DFT results

Crystal, Space group, System, Method, Remark, Result, experiment
Ba2CuSi2O7, P-421m, "Cl substituting for O (site 1 of 3), 1 in 28", DFT-r2SCAN, -, total spin magnetic moment of the cell 3 μB; max. atomic spin moment ms 0.628 μB, -
double perovskite LiLa2RuO6, -, -, PBE0, not the ground state, calculated widest DOS gap near the Fermi level EF 3.043 eV; calculated highest occupied to lowest unoccupied eigenvalue gap 3.043 eV; max. atomic spin moment ms 1.839 μB, "ordered moment = 2.2 μB (for Ru, give or take 0.2, by neutron diffraction)"
Sr2HfPtO6, C2/m, "neutral Sr vacancy, 30-atom cell, from the pure elements", r2SCAN+D3(BJ), -, E_f 8.5 eV, -
SnGeSi4, Pm, "Ga substituting for Si (site 4 of 8), 1 in 16", SevenNet-l3i5 (machine-learned potential), -, energy of substitution -0.2 eV, -
intermetallic W2Mo8Cr, "C2/m, monoclinic", -, DFT-PBEsol, -, Debye temperature from elastic wave velocities 440.5 K, -
intermetallic Sc4VRu5, "P4/mmm, tetragonal", "point defect Va_Ru^0 (site 1 of 3), 40-atom supercell, elemental reference states", DFT-PBEsol, -, E_f 0.8 eV, -
intermetallic Ru4Pt, "P6_3/mmc, hexagonal", -, DFT-PBEsol, -, elastic constant C33 607.4 GPa; elastic constant C44 133.4 GPa; Poisson's ratio from the Hill-averaged bulk and shear moduli 0.289, -
intermetallic Sc2Ag3Ga2, "Cmmm, orthorhombic", -, MACE-MPA-0 (machine-learned potential), -, mean atomic volume 19 Å3/atom, -
(100)-oriented intermetallic TiIr2 surface, "Cmmm, orthorhombic", 5.8 Å thick, PET-MAD-S 1.6 (machine-learned potential), -, surface energy 3.2 J/m², -
BaMg6Ag2, P4/mmm, "neutral Mg-on-Ag antisite, 36-atom cell", mBEEF, -, D(E) averaged from about 0.4 eV below to about 0.4 eV above EF 0.486 states/eV per atom, -
chalcopyrite CdGeAs2, -, "point defect Zr_Cd, 1/8 substitution", DFT-r2SCAN, -, cell length a 5.999 Å; c-axis length 11.34 Å; average distance from the dopant site to its 4 nearest neighbors 2.638 Å; relative variation of the volume per atom 0.813 %, -
(110)-oriented intermetallic Nb3W2Mo surface, "P4mm, tetragonal", 4.5 Å thick, DFT-PBEsol, -, D(E) averaged from about 0.2 eV below to about 0.2 eV above EF 1.220 states/eV per atom, -